Simulation summary

Within hybrid DFT (HSE06), the (11-20) face of 2H-ScCuO2 (#194) (thickness t = 6.5 Å) is found to have a theoretical minimum direct band gap of 3.465 eV. As measured, bulk ScCuO2 (3-layer polytype, R-3m) has an optical gap of 3.88 eV (powder, UV-vis absorption spectra). Within DFT (r2SCAN), I1 In1 (#63) is found to have a theoretical minimum direct band gap of 1.617 eV.